Calculated properties

NbN, (10-10) film, about 8 Å thick, with Zr for the outermost Nb; PBE; electron work function 3.6 eV
VTaC2 (R-3m), (10-10) surface, 4.4 Å film; PBEsol; surface energy γ 3.9 J/m²
CuAu-ordered GaP0.5As0.5; LDA; computed max. energy gap near E_F 0.872 eV; computed E_LUMO − E_HOMO 0.872 eV; vs experimental value: GaP0.5As0.5 (alloy, F-43m): band gap = 2.0 eV (300 K)
monoclinic PtSnZr2S8 (C2/m), sheet, 1 ML; r2SCAN+D3(BJ); computed minimum direct band gap 1.342 eV
monoclinic Mo2W2Se7Te (Pm), sheet, 2-layer stack; PBE+D3(BJ) (remark: doubtful); CBM depth below vacuum 4.0 eV
chalcopyrite lithium indium telluride, neutral Te-on-In antisite defect, cell size N_atoms = 32; PBEsol (remark: doubtful: the moment doesn't fit the electron count, so bands are partly filled on this k-mesh); computed E_LUMO − E_HOMO 0.000 eV
orthorhombic PdSi (palladium monosilicide) (Pmmn), (001) surface, 10.0 Å thick film; PBEsol; computed bandgap energy 0.0 eV; vs experimental value: bulk PdSi (B31, Pnma): band gap = 0 eV (a metal, no gap)
orthorhombic NbTa5C3N3 (Amm2); PBEsol; formation energy per atom -0.8 eV/atom
monoclinic Ag4Mg2SiGeTe8 (C2); HSE06 (remark: doubtful: it includes the strain energy of another functional's geometry); formation energy referenced to the I-4 phases of MgAg2GeTe4 and MgAg2SiTe4 0.283 meV atom⁻¹
rhombohedral ordered Mg0.75Zn0.25O (R-3m), H substituting for O (next to 6 Mg), substituted fraction x = 1/36; r2SCAN (remark: doubtful: it includes the strain energy of another functional's geometry); substitution energy E_sub 7.4 eV
zincite (zinc oxide), (10-10) surface, 11.2 Å thick film; MACE-MPA-0 (machine-learned potential); surface energy γ 0.9 J/m²
GeSi2N4 (P21/m), (010) surface, 5.9 Å film; HSE03; ionization potential 6.8 eV